Benchmark for La7Ni16 (I-42m)

Volume: calculated: GGA-PBEsol 16.04 Å³/atom; r²SCAN 16.51 Å³/atom | experiment: 17.06 Å³/atom (diffraction)